DFT results

Within r2SCAN+rVV10, a (110) slab of ScAg (ca. 10 Å thick, outermost scandium exchanged for magnesium) is found to have a vacuum work function of 3.9 eV.
The (11-20) surface of Nb3VC2 (space group P3m1) (7.7 Å film) was studied in r2SCAN meta-GGA, where its vacuum work function equals 3.3 eV.
The (111) surface of L12 Fe3Ni (space group Pm-3m) (8.3 Å film) was studied in WC, where its vacuum work function equals 4.9 eV.
The (11-20) surface plane of ZrWC2 (space group P-6m2, no. 187) (4.6 Å thick) was studied in DFT (PBEsol), where its vacuum work function equals 3.9 eV.
Within DFT (PBEsol), the (111) surface plane of gold (space group Im-3m, no. 229) (13.1 Å thick) is found to have a vacuum work function of 5.1 eV. As measured, Au (Fm-3m) has a work function of 5.31 eV ((111) face).
The (001) surface of Cd (space group I4/mmm) (4.3 Å film) was studied in DFT-LDA, where its vacuum work function equals 4.2 eV. In the lab, Cd (phase not stated) shows a work function of 4.08 eV (average of widely scattered measurements).
A two-dimensional structure of NbMoSe4 was studied in rev-vdW-DF2, where its vacuum work function equals 5.7 eV.
Within AM05, the (11-20) surface plane of RhCo (space group R-3m, no. 166) (4.0 Å thick) is found to have a vacuum work function of 3.9 eV.
Within rSCAN, the (001) surface plane of molybdenum (9.5 Å thick) is found to have a vacuum work function of 3.9 eV. As measured, it has a work function of 4.4 eV (single crystal, (001) face).
The (10-11) surface plane of Sb3In2 (space group P-3m1, no. 164) (7.1 Å thick) was studied in DFT (PBE), where its vacuum work function equals 4.1 eV.
Within r2SCAN+SOC, the (0001) surface plane of Ni2In3 (space group P-3m1, no. 164) (5.4 Å thick) is found to have a vacuum work function of 4.4 eV.
The (111) surface plane of NiCu2 (space group Fm-3m, no. 225) (12.7 Å thick) was studied in DFT (PBE), where its vacuum work function equals 5.0 eV.